First-principles data

ordered W0.75Mo0.25S1.25Se0.75 [Pm, no. 6]
functional: GFN1-xTB (tight binding)
remark: doubtful: it relaxed to a cell whose proportions differ from the given one's by over 8%
calculated smallest direct gap: 1.681 eV

ordered Ge0.5Sn0.5O [P4mm, no. 99], at 2 GPa
functional: HSE03+SOC
calculated smallest direct gap: 2.002 eV

TiGeO4 [P-4m2, no. 115]
functional: DFT-HSE06
calculated smallest direct gap: 3.584 eV

brookite TiO2, +5.4% shear strain between [010] and [001]
functional: WC
calculated smallest direct gap: 2.360 eV
measured: unstrained TiO2 (brookite, Pbca): band gap = 3.3 eV

AlGaO3 [Pmn2_1, no. 31]
functional: HSE06@PBE
calculated smallest direct gap: 4.362 eV
measured: AlGaO3 (alloy, R-3c): band gap = 6.45 eV (film, XPS energy-loss onset)

SnZnN2 [R-3m, no. 166]
functional: PBE0@PBE
calculated smallest direct gap: 2.245 eV

laurite (RuS2)
functional: DFT-HSE06
calculated smallest direct gap: 1.934 eV
measured: smallest direct gap = 1.85 eV

Zr2PbSrO6 [Pmm2, no. 25]
functional: DFT-PBEsol
calculated smallest direct gap: 3.387 eV

ordered Ge2.5Si0.5N4 [I-4, no. 82]
functional: HSE06@PBE
calculated smallest direct gap: 3.793 eV

Ga6PAs5 [P3m1, no. 156], on the lattice of Al6PAs5
functional: DFT-HSE06
calculated smallest direct gap: 1.485 eV

BiBe2I [P3m1, no. 156]
functional: DFT (LDA)
calculated smallest direct gap: 0.244 eV

TaPb2ScO6 [Amm2, no. 38], +2.4% biaxial strain in the (010) plane
functional: DFT-r2SCAN
calculated smallest direct gap: 3.474 eV

ordered Mg0.5Zn0.5O [Pmn2_1, no. 31], +1% biaxial strain in the (001) plane
functional: DFT-PBEsol
calculated smallest direct gap: 1.786 eV
measured: Mg0.5Zn0.5O (alloy, P63mc): band gap = 4.5 eV (film)

S [P3_121, no. 152], +1.6% biaxial strain in the (11-20) plane
functional: HSE06@PBE
calculated smallest direct gap: 2.885 eV

ScBiO3 [Pm-3m, no. 221]
functional: GW (G0W0 from PBE)
calculated smallest direct gap: 1.387 eV

ScLaO3 [P3m1, no. 156], at 8 GPa
functional: AM05
calculated smallest direct gap: 3.948 eV
measured: ScLaO3 (Pnma) at ambient pressure: band gap = 6.0 eV (onset of optical conductivity)

Ca3P2 [P-3m1, no. 164]
functional: DFT-r2SCAN
calculated smallest direct gap: 2.531 eV

ordered AlTe0.25Se0.5S0.25 [P3m1, no. 156]
functional: DFT-HSE06
calculated smallest direct gap: 2.171 eV

Ba2InNbO6 [Fm-3m]
functional: HSEsol
calculated smallest direct gap: 5.206 eV

Sn4S5Se3 [Cm], at 1 GPa
functional: r²SCAN+rVV10
calculated smallest direct gap: 0.894 eV
measured: SnS1.25Se0.75 (alloy, P-3m1) at ambient pressure: optical gap = 1.71 eV (300 K, piezoreflectance)

alpha-quartz BeF2
functional: GW (G0W0 from PBE)
calculated smallest direct gap: 13.13 eV

byströmite (MgSb2O6)
functional: TASK
calculated smallest direct gap: 2.972 eV
measured: optical gap = 4.3 eV (powder, optical)

SiC [P-6m2, no. 187], +3.6% biaxial strain in the (0001) plane
functional: DFT (LDA)
calculated smallest direct gap: 1.439 eV
measured: unstrained SiC (cubic, F-43m): smallest direct gap = 6.0 eV (300 K)

ordered Mg0.125Cd0.25Zn0.625Te [P3m1, no. 156]
functional: HSE06@PBE
calculated smallest direct gap: 1.626 eV

TiHfY2O7 [Cm, no. 8]
functional: HSEsol
calculated smallest direct gap: 4.341 eV

AsGa2Al3N6 [Cm, no. 8]
functional: GW (G0W0 from PBE)
remark: doubtful: the cell's symmetry or starting geometry may have kept it from a lower structure
calculated smallest direct gap: 2.014 eV

ordered Ba0.5Sr0.5HfO3 [Imm2, no. 44], on the lattice of BaSrTi2O6
functional: MS2
calculated smallest direct gap: 4.322 eV

SnPtS2Se2 [P-3m1]
functional: WC
calculated smallest direct gap: 0.963 eV

In2Te3 [Cc, no. 9]
functional: AM05
calculated smallest direct gap: 0.470 eV
measured: In2Te3 (F-43m): smallest direct gap = 1.14 eV (298 K)

ordered PbZr0.5Ti0.5O3 [P4/mmm, no. 123], at 2.5 GPa
functional: DFT-HSE06
calculated smallest direct gap: 2.879 eV

AlSc2N3 [P-3m1, no. 164]
functional: SCAN
calculated smallest direct gap: 2.351 eV

Sr6GaAs5 [P63/mcm]
functional: HSE06@PBE
calculated smallest direct gap: 1.481 eV